In experiments on Fe2MnSi (Fm-3m), the volume is 10.92 Å³/atom (diffraction).
Task: estimate the r2SCAN result for Fe2MnSi (Fm-3m).
Answer: atomic volume 10.8 Å^3/atom

Task: estimate the r2SCAN result for InTi6Zn5 (Immm).
Answer: atomic volume 16.0 Å^3/atom

Task: estimate the r2SCAN result for Rh2HfSi (Cmcm).
Answer: atomic volume 15.1 Å^3/atom

Task: estimate the r2SCAN result for Ga2O7Si2 (C2/m).
Answer: atomic volume 10.4 Å^3/atom

Q: What does r2SCAN give for Ba2InTaO6 (Fm-3m)?
A: The atomic volume is 14.3 Å^3/atom.

Task: estimate the r2SCAN result for B4CaTa (Pbam).
Answer: atomic volume 11.0 Å^3/atom

Task: estimate the r2SCAN result for InMg2O6Sb (R3).
Answer: atomic volume 11.2 Å^3/atom

Task: estimate the r2SCAN result for RaCa2O3 (P-3m1).
Answer: atomic volume 16.7 Å^3/atom

When TaC (Fm-3m) is measured, the volume is 11.04 Å³/atom (diffraction).
Q: What does r2SCAN give for rock-salt TaC (Fm-3m)?
A: The atomic volume is 11.1 Å^3/atom.

In the lab, MoNiP (P-62m) shows a volume of 12.24 Å³/atom (diffraction).
Q: What does r2SCAN give for MoNiP (P-62m)?
A: The atomic volume is 12.1 Å^3/atom.

When Si2Ti (Fddd) is measured, the volume is 14.14 Å³/atom (diffraction).
Task: estimate the r2SCAN result for C49 Si2Ti (Cmcm).
Answer: atomic volume 14.2 Å^3/atom

Task: estimate the r2SCAN result for Hf4GaC2 (Cmcm).
Answer: atomic volume 15.7 Å^3/atom